Computed values

Calculations on ZrTaSiGe [Pmm2, no. 25] with PET-MAD-S 1.6 (machine-learned potential) yield a volume of 17.5 Å3/atom.
Calculations on Li5AgO2S [P4/mmm] (+0.75% uniaxial strain along [100]) with PBE0@PBE yield a calculated direct band gap of 4.296 eV.
With PBE+D3, we obtain for 2H-silicon carbide (-1.5% [11-20] uniaxial strain) an E(ε) − E(0) of 3.686 meV/atom and a uniaxial tensile stress (negative in compression) of -7.438 GPa.
With GW (G0W0@PBE), we obtain for ScBN2 [R3m] a calculated VBM–CBM gap of 3.54 eV.
Calculations on W3Cu [P2/m, no. 10] (using the W3Ag cell parameters) with DFT (PBE) yield a density of states within about 0.2 eV of the Fermi energy of 0.750 states/eV per atom.
With HSE06@PBE, we obtain for aluminum antimonide (AlSb) (under biaxial strain of +1.2% in the (111) plane) a calculated VBM–CBM gap of 1.59 eV. When unstrained AlSb (F-43m) is measured, the band gap is 1.6 eV (300 K).
With r2SCAN+rVV10, we obtain for GeSb2Se4 [R3m] (remark: without LO-TO splitting) a top zone-centre optical mode of 218 cm^-1.
Calculations on LuPb2AsO6 [P4/mmm, no. 123] with HSE06 hybrid DFT yield a calculated VBM–CBM gap of 1.22 eV.
With rev-vdW-DF2, we obtain for a two-dimensional structure of WMo2S6 (under an in-plane biaxial strain of +2.4%) an ionisation energy of 5.72 eV.
With DFT (PBEsol), we obtain for SrCaRu2O6 [Imm2, no. 44] (ε = +2% along [100], all other strain components zero) a mean nearest-neighbour (NN) spacing of 2.062 Å, a shortest O nearest-neighbour distance of 1.965 Å and a first-shell O bond distance (max.) of 1.999 Å.
With DFT (PBEsol), we obtain for CsPbI2Br perovskite [P4/mmm, no. 123] an incompressibility of 19 GPa.
Calculations on In4GaP3As2 [R3m, no. 160] (under biaxial strain of -2.4% in the (0001) plane) with DFT (PBEsol) yield a volume of 24.6 Å3/atom.
With DFT (PBEsol), we obtain for α-boron suboxide a lowest optical phonon frequency at Γ (imaginary shown as negative) of 370.7 cm^-1, an average electronic part of the relative permittivity of 5.826 and a static refractive index n(0) averaged over directions of 2.414.
Calculations on sodium metathioborate (NaBS2) [P21/c, no. 14] (under biaxial strain of +1.5% in the (001) plane) with DFT (PBEsol) yield a first-shell B bond distance (max.) of 1.861 Å and a strain perpendicular to the (001) plane of -1.712 %.
Calculations on V2CrTa3C6 [C2/m, no. 12] with PET-OMat-S (machine-learned potential) yield a polycrystalline shear modulus in the Voigt-Reuss-Hill approximation of 175.1 GPa and a VRH-averaged elastic modulus E of 429.7 GPa.
With DFT (PBE), we obtain for scandium niobate (ScNbO4) [Cmmm, no. 65] a calculated VBM–CBM gap of 2.07 eV. Measurements on ScNbO4 (P2/c) find an optical gap of 4.8 eV (from a fit with excitons, not a Tauc plot, at room temperature, by diffuse reflectance, on a powder).